Computed values

| compound | space group | case | method | remark | result | measured |
|---|---|---|---|---|---|---|
| rhombohedral Pb2SeTe | R-3m, No. 166 | - | PBE | - | calculated density 7.904 g/cm^3; ⟨dNN⟩ 3.162 angstrom; lattice constant a 4.518 angstrom; lattice parameter c 22.14 angstrom; mean distance between the lead site and the 6 closest atoms 3.196 angstrom | - |
| antifluorite magnesium germanide | - | - | PBEsol | - | lattice constant a 6.368 angstrom; calculated density 3.118 g/cm^3; ⟨dNN⟩ 2.757 angstrom | a = 6.39 Å, density 3.08 g/cm³ (antifluorite) |
| cubic lanthanum aluminum oxide | Pm-3m, No. 221 | [001] axis strained uniaxially by +2% | GW (G₀W₀@PBE) | - | calculated bandgap 4.42 eV | unstrained LaAlO3 (perovskite, R-3c): band gap 5.6 eV |
| orthorhombic Sr2PdO3 | Immm, No. 71 | biaxial ε∥ = -1.5%, (100) plane | MACE-MPA-0 (machine-learned potential) | - | energy relative to the unstrained structure 5.631 meV/atom; average in-plane stress (σxx + σyy)/2 (tensile > 0) -3.924 GPa | - |
| thortveitite (scandium disilicate) | - | - | PBE | - | cell volume per atom 11.8 Å³ per atom | volume 11.47 Å³/atom (diffraction) |
| tetragonal cobalt (Co) | I4/mmm, No. 139 | - | PET-OMat-S (machine-learned potential) | doubtful: the cell is unstable against strain in DFT | C11 159.1 GPa; C12 218.3 GPa; C13 147.8 GPa; C33 268.8 GPa; C44 125.8 GPa | - |
| CoCl2 | - | sheet | HSE06 | - | maximum atom-resolved spin moment 2.654 μB | - |
| tetragonal PNbS4 | I-4, No. 82 | biaxial ε∥ = -1%, (001) plane | r2SCAN | - | cell volume per atom 25.6 Å³ per atom | - |